Nb3V2CN4 (Amm2), +4.5% biaxial strain in the (010) plane; LDA (VWN); near-Fermi-level density of states (DOS, window half-width ≈ 0.2 eV) 0.429 states/eV per atom
HgBaBi (P-6m2); rSCAN; near-Fermi-level density of states (DOS, window half-width ≈ 0.2 eV) 0.882 states/eV per atom; Fermi velocity averaged over the Fermi surface 3.765 10⁵ m/s
Sr2PdO3 (Immm), +3.6% biaxial strain in the (001) plane; r2SCAN; ΔE vs. the undeformed cell 25.44 meV atom⁻¹; mean in-plane stress (negative in compression) 7.046 GPa
CuO (Fm-3m); LDA; V/N 9 Å³ per atom [lab value: CuO (C2/c): volume = 10.11 Å³/atom (diffraction)]
Ge2Si3 (C2/m); PBEsol; calculated minimum vertical band gap 0.669 eV
Sn6S3SeTe2 (C2/m); PET-MAD-S 1.6 (machine-learned potential); V/N 28 Å³ per atom
VGe3 (Pm-3n), +1.5% uniaxial strain along [111]; PBEsol; V/N 16 Å³ per atom
SnSi3Ge4 (P3m1); optB88-vdW; near-Fermi-level density of states (DOS, window half-width ≈ 0.2 eV) 0.095 states/eV per atom
SnS2 (I-42d), +3.6% shear strain between [001] and [110]; LDA; mean nearest-neighbor separation 2.397 Å; shortest Sn–neighbor distance in the first coordination shell 2.395 Å; longest Sn bond length in the first coordination shell 2.406 Å
WMo7N8 (P2/m), +1% biaxial strain in the (100) plane; SevenNet-0 (machine-learned potential); V/N 10 Å³ per atom
PbSrZr2O6 (Cmmm); r2SCAN (remark: doubtful); average electron effective mass 0.64 m₀
Pt2GeSi (Pmc21), +1% biaxial strain in the (001) plane; MACE-MPA-0 (machine-learned potential); V/N 16 Å³ per atom
YSc4InN6 (C2/m), +2.4% biaxial strain in the (001) plane, other dimensions held; r2SCAN (remark: doubtful); average electron effective mass 0.42 m₀
HgZn3S2Se2 (Amm2), -1% biaxial strain in the (010) plane; Stillinger-Weber (force field); V/N 22 Å³ per atom
Zn2SSe (P3m1), +2% uniaxial strain along [11-20], other dimensions held; SevenNet-0 (machine-learned potential) (remark: without LO-TO splitting); top zone-centre optical mode 256 cm⁻¹
ScTiCu2 (Pmm2); PW91; near-Fermi-level density of states (DOS, window half-width ≈ 0.2 eV) 0.905 states/eV per atom; Fermi velocity averaged over the Fermi surface 1.989 10⁵ m/s